Crystal  Symmetry  Case  experimental value  Theory  Calculated band gap [eV]
SnHfS₂Te₂  P3̄m1  -1% biaxial strain in the (0001) plane  -  rev-vdW-DF2  0.00
SnCl2F  I4/mmm  -  -  MVS  1.94
Sc3Mn2PtGe3  Amm2  spins alternating (010) planes  -  PBEsol  0.00
HgBe₃Se₄  P4̄3m  -  -  HLE17  2.36
Sb₂S₇  P1̄  -1% biaxial strain in the (001) plane  -  PBE0  2.67
Cu₂NiBa  R3m  -1% biaxial strain in the (0001) plane  -  LDA  0.00
Rb2FeF5  P4/mmm  -  -  LDA+U  3.05
RhTi₂  I4/mmm  -1.5% uniaxial strain along [001]  unstrained RhTi2 (phase not stated): band gap = 0 eV (a metal, no gap)  HSE06  0.00
Ru7Ni  Pmmm  -  -  HSE12s  0.00
GaInMo₂O₈  Imm2  +1.5% shear strain between [001] and [010]  -  PBEsol+DMFT  0.00
Y2H2BrI3  P-3m1  P-3m1 order with 5% unlike pairs  -  HSE06+D3  3.83
In₂Ni₃Pd₂  C2/m  +3% shear strain between [100] and [010]  -  r2SCAN  0.00
Ca4Bi2O  I4/mmm  +1% uniaxial strain along [100]  -  HSE12  1.69
Fe₂SrSe₆  P3̄1m  at 1.5 GPa  -  MS0  0.00
VNbHf₂O₈F₂  Cm  at 2 GPa  -  r2SCANh  4.30
Cu4In3Bi  Cm  -  -  HSE06  0.00
Ni₂Mo₃W₃  P4mm  +3% shear strain between [001] and [110]  -  HSE12+SOC  0.00
PdSiS4  P2/m  -  -  optPBE-vdW  0.27
AgC₂N₃ (silver dicyanamide)  Pnma  -  -  M06-HF  10.57
CaSrF₄  P4/mmm  -3% biaxial strain in the (001) plane  -  HSE06  9.08
MoP2  Cmc21  at 3 GPa  MoP2 (orthorhombic Cmc21) at ambient pressure: band gap = 0 eV (metallic, no gap)  r2SCAN  0.00
SrRaSTe  Cm  -  -  OFR2  1.91
AlSrGeH  P3m1  +1% biaxial strain in the (10-10) plane  -  HSE06@PBE  1.17
Pb₂Au₂Mg₂Sr  R3̄m  -  -  PBEsol  0.00